Simulation summary

Task: estimate the PBEsol result for ordered In0.25Ga0.5Al0.25Sb (Ama2, no. 40).
Answer: atomic volume 30.3 Å³/atom

Task: estimate the PBEsol result for yttrium osmium oxide (Y6OsO12) (R-3, no. 148).
Answer: atomic volume 13.2 Å³/atom

When Ta (P-421m) is measured, the volume is 18.44 Å³/atom (295 K, diffraction).
Q: What does SCAN+rVV10 give for A15 tantalum metal?
A: The atomic volume is 17.9 Å³/atom.

Q: What does rVV10 give for Bi2Se3S (Cm)?
A: The atomic volume is 28.0 Å³/atom.